First-principles data

## Li5Sc4WIr4AuSn5 [I-4, no. 82]
r²SCANh results
formation energy: -0.76 eV/atom

## AgGa2Si2AsP4 [P21, no. 4]
hybrid DFT (HSE06) results
lattice thermal conductivity in its best direction at 300 K by the Boltzmann equation in HSE06: 13.50 W/(m K)
share of the lattice thermal conductivity in HSE06 at 300 K that is left in grains of 50 nm: 19 %

## Sc4SiTe3 [P2/c], (010) surface
DFT (r2SCAN) results
surface energy: 0.63 J/m2

## Fe2Al [P-3m1, no. 164]
revTPSS results
density: 6.46 g/cm³
states at Fermi level: 0.50 per eV per atom

## ZnTi3N2 [P63/mmc], (10-12) surface
DFT (r2SCAN) results
surface energy: 1.98 J/m2

## Cs4Rb2Ti2O7 [P21/c, no. 14]
DFT (r2SCAN) results
shear modulus: 15 GPa
Young's modulus: 39 GPa

## FeB4 [P42/nmc, no. 137]
hybrid DFT (HSE06) results
calculated band gap: 2.41 eV
experiment: FeB4 (Pnnm): band gap 0 eV (a metal, no gap)

## LaB2N3(100) surface [P21, no. 4]
DFT (r2SCAN) results
surface energy: 1.00 J/m2

## Os2GaGe2 [P-4c2, no. 116]
DFT (r2SCAN) results
remark: the magnetic order is undecided
magnetic moment: 0.09 μB/atom

## hollandite-type KV4O8
DFT (r2SCAN) results
magnetic moment: 0.38 μB/atom

## α-Si3N4 [P31c, no. 159], temperature: 300
DFT-PBEsol results
lattice thermal conductivity in its best direction at 300 K by the Boltzmann equation in PBEsol: 140.52 W/(m K)
mean lattice thermal conductivity with one isotope of each element at 300 K by the Boltzmann equation in PBEsol: 117.77 W/(m K)
share of the heat-carrying phonons' scattering that is by four-phonon collisions at 300 K by the Boltzmann equation in PBEsol: 1.7 %
free path beyond which half of the heat is carried at 300 K by the Boltzmann equation in PBEsol: 517.1 nm
lattice thermal conductivity along a at 300 K by the Boltzmann equation in PBEsol: 102.75 W/(m K)
lattice thermal conductivity along b at 300 K by the Boltzmann equation in PBEsol: 102.75 W/(m K)
experiment: thermal conductivity 59 W/(m K) (300 K)

## Ba2La2HfTi3O10N2 [P1], (101) surface
DFT (r2SCAN) results
remark: may be polar
surface energy: 1.13 J/m2

## antiperovskite Co3CuN(211) surface
DFT (r2SCAN) results
surface energy: 2.11 J/m2

## GeAsSe [Pnna, no. 52]
AMSET without the carriers' screening of phonons (r²SCAN's bands fitted to HSE06's, with spin-orbit coupling) results
mobility of electrons at 600 K by AMSET: 41 cm²/(V s)
peak power factor with electrons at 600 K by AMSET: 13.0 μW/(cm K²)
Seebeck coefficient with 10¹⁹ electrons per cm³ at 600 K by AMSET: -347 μV/K
peak figure of merit with electrons at 600 K for an assumed lattice: 0.53
mobility of electrons at 600 K by AMSET along the second-best axis: 37 cm²/(V s)
rate at which polar phonons scatter electrons in the pure crystal at 600 K: 80.1 per ps

## Pr3Os4Al12 [P63/mmc, no. 194]
DFT (r2SCAN) results
density: 7.55 g/cm³
energy above competing phases: -25 meV/atom
states at Fermi level: 0.41 per eV per atom

## 2H β-GaSe
HSE06+D3 results
calculated least direct gap: 1.73 eV
calculated band gap with spin-orbit coupling: 1.63 eV
density: 5.25 g/cm³
energy above competing phases: -85 meV/atom
experiment: smallest direct gap 1.97 eV (powder, diffuse reflectance), band gap 2.0 eV, density 5.03 g/cm³ (hexagonal)